## hexagonal HfRe₂ [P6₃/mmc]
r2SCAN results
shear modulus: 81 GPa
Young's modulus: 222 GPa

## Na2TiTeO6 [R3]
derived from HSE06, and from the study of self-trapping (r²SCAN, with the carrier's self-interaction removed), with any spin-orbit correction results
computed band gap, with any spin-orbit shift, less the depth of the self-trapped electron's level: 3.23 eV

## DyPtAs [P63/mmc], (10-14) surface
r2SCAN results
work function: 3.91 eV

## orthorhombic Sc₅Ga₂Sb [Cmcm]
r²SCAN+rVV10 results
density: 4.71 g/cm³
energy above competing phases: -16 meV/atom
cohesive energy: 4.51 eV/atom
states at Fermi level: 0.48 per eV per atom

## orthorhombic Sr₂CuO₃ [Immm]
r²SCAN+U+rVV10 results
largest atomic moment: 0.53 μB
magnetisation: 0.00 T
lead of parallel spins over the best other order: -171 meV per magnetic atom
experiment: ordered moment = 0.06 μB (orthorhombic chain cuprate, single crystal, for Cu, muon spin rotation and neutron diffraction)

## triclinic Cu₁₆MnGa₁₅Se₂₄S₈ [P1]
r2SCAN results
bulk modulus: 72 GPa

## monoclinic LiCoPO₄ [Cc], V_O× center
r²SCAN+U results
change of the net moment by a vacancy: 0.00 μB

## CsCl-type NiGa
PBEsol results
density: 8.99 g/cm³
energy above competing phases: 37 meV/atom
states at Fermi level: 0.42 per eV per atom

## orthorhombic MgCd₂O₃ [Cmc2₁]
HSE06 with spin-orbit coupling where it matters, at 300 K results
density-of-states mass of the electrons in HSE06: 0.27 mₑ

## orthorhombic NaAg₃Ta₁₂O₃₂ [P222]
HSE06 results
volume: 11.0 Å³ per atom

## Sr4IrZn3 [Pm], (100) surface
r2SCAN results
surface energy: 0.67 J/m²

## triclinic Ca₈CrNb₇O₂₄(O₂)₄ [P1]
r2SCAN results
remark: the magnetic order is undecided
net magnetic moment: 0.02 μB per atom

## hexagonal Hf₂Zr₂Al₃ [P6/mmm], (0001) face, slab: large
r2SCAN results
adsorption energy of H by r2SCAN: -1.193 eV

## orthorhombic PtSiSb [Pbca]
r²SCAN+rVV10 results
bulk modulus: 140 GPa

## orthorhombic LaFe₂AsN [Cmcm], (111) face
r2SCAN results
surface energy: 1.24 J/m²

## orthorhombic Ca₄Pd₃Cu [Pmm2], Oᵢ center
r2SCAN results
volume that one added O atom takes up: 2.4 Å³
change of the cell's net moment with one O atom added: 0.00 μB

## tetragonal MnCu₈ [I4/mmm]
r²SCAN+rVV10 results
density: 8.90 g/cm³
energy above competing phases: 22 meV/atom
cohesive energy: 4.06 eV/atom
states at Fermi level: 0.37 per eV per atom

## monoclinic InSbO₄ [P2/c]
r2SCAN results
density: 6.89 g/cm³
energy above competing phases: 10 meV/atom
cohesive energy: 4.43 eV/atom
experiment: InSbO4 (monoclinic): density = 6.89 g/cm³

## monoclinic FeAs₃O₉ [Cc]
r²SCAN+U results
density: 3.94 g/cm³
energy above competing phases: 23 meV/atom

## Zr3O [R32], (10-10) surface
r2SCAN results
surface energy: 1.94 J/m²

## Bi2O2Se [I4/mmm], (001) surface, against: CdTe
band alignment (HSE06, as a correction to r²SCAN+rVV10) results
remark: about 1.2 eV more on a face of like energy
barrier for electrons from CdTe by HSE06: -0.52 eV

## cubic LaTiO₃
r²SCAN+rVV10, harmonic results
lowest optical phonon at Γ (negative if imaginary) by r2SCAN: 89 cm⁻¹
highest phonon at Γ without the LO shift by r2SCAN: 639 cm⁻¹
lowest phonon among the waves that double the cell (negative if imaginary) by r2SCAN: -146 cm⁻¹
most imaginary phonon (negative, or 0 if there is none) by r2SCAN: -146 cm⁻¹
top of the phonon spectrum by r2SCAN: 760 cm⁻¹
experiment: LaTiO3 (Pnma): highest zone-centre phonon = 655 cm⁻¹ (300 K, polarized micro-Raman)

## rhombohedral Hf₅Sn₂ [R3̄m]
r2SCAN results
density: 12.35 g/cm³
energy above competing phases: 126 meV/atom
cohesive energy: 5.68 eV/atom
states at Fermi level: 0.94 per eV per atom

## Hf₂SnN MAX phase, (0001) face
PBEsol results
surface energy: 1.65 J/m²

## orthorhombic ordered In₀.₅Ga₀.₅N [Pna2₁]
r2SCAN results
formation energy: -0.36 eV per atom

## NiGe [P4/nmm]
PBEsol results
net magnetic moment: 0.00 μB per atom

## tetragonal BaPdSn₃ [I4mm], (100) face
r2SCAN results
work function: 3.70 eV

## tetragonal SrAu₂O₄ [I4₁/a]
r2SCAN results
volume: 14.0 Å³ per atom
experiment: volume = 13.88 Å³/atom (diffraction)

## TiTaSe [P4/nmm], (001) surface
vdW-DF-cx results
work function: 4.37 eV

## rhombohedral LuHfN₂ [R3̄m], (101̄4) face
r2SCAN results
work function: 1.71 eV

## Ni5GaAs2 [Immm]
r2SCAN results
net magnetic moment: 0.00 μB per atom

## monoclinic Rb₄IrO₄ [C2/m]
r2SCAN results
density: 5.15 g/cm³
energy above competing phases: -85 meV/atom
cohesive energy: 3.73 eV/atom